ilmenite-type CaSnO3 was studied in hybrid DFT (HSE06), where its calculated largest energy gap near the Fermi level equals 4.804 eV and its calculated HOMO-LUMO energy gap ΔE_HL equals 4.804 eV. In experiments on it, the band gap is 4.4 eV (powder, optical absorption). BiSb3Se4Cl4 [Cm] was studied in rVV10, where its electron effective mass equals 0.29 m0.